First-principles data

According to GGA-PBE, D023 ZrAl3 (I4/mmm) has a volume of 17.4 Å³/atom. Experiment gives it a volume of 17.28 Å³/atom (diffraction).

According to MACE-MPA-0 (machine-learned potential), La5Sn3 (P63/mcm, hexagonal) has a volume of 33.9 Å³/atom.

According to r²SCAN, ordered Hf0.5Zr0.5O2 (P-4m2, tetragonal) ((001)-plane biaxial strain: -2%) has a volume of 10.8 Å³/atom.

According to PET-OMat-S (machine-learned potential), C40 HfSn2 ((0001)-plane biaxial strain: +1.2%) has a volume of 23.2 Å³/atom.

At the EAM (force field) level, L12 Au3Ni (pressure: 8 GPa) shows a volume of 14.9 Å³/atom.

According to r²SCAN, AlTaO4 (P-4m2, tetragonal) has a volume of 9.8 Å³/atom. Experiment gives AlTaO4 (C2/m) a volume of 11.73 Å³/atom (diffraction).

According to GGA-PBE, CoCu (R-3m, rhombohedral) has a volume of 11.4 Å³/atom.

According to GGA-PBE, ordered Ba0.5Sr0.5TiO3 (P4/mmm, tetragonal) has a volume of 12.8 Å³/atom.

At the r²SCAN level, Ba3NiTa2O9 (P-3m1, trigonal) shows a volume of 13.6 Å³/atom. In experiments on it, the volume is 13.53 Å³/atom (diffraction).

At the r²SCAN level, rocksalt KF (pressure: 5 GPa) shows a volume of 16.9 Å³/atom. In the lab, KF (Fm-3m) at ambient pressure shows a volume of 19.11 Å³/atom (diffraction).

According to PET-MAD-S 1.6 (machine-learned potential), LuReNiAl (F-43m) (+1.2% biaxial strain in the (001) plane) has a volume of 15.8 Å³/atom.

At the GGA-PBEsol level, Ni3Cu3Sn2 (R3m, rhombohedral) (pressure: 20 GPa) shows a volume of 11.9 Å³/atom.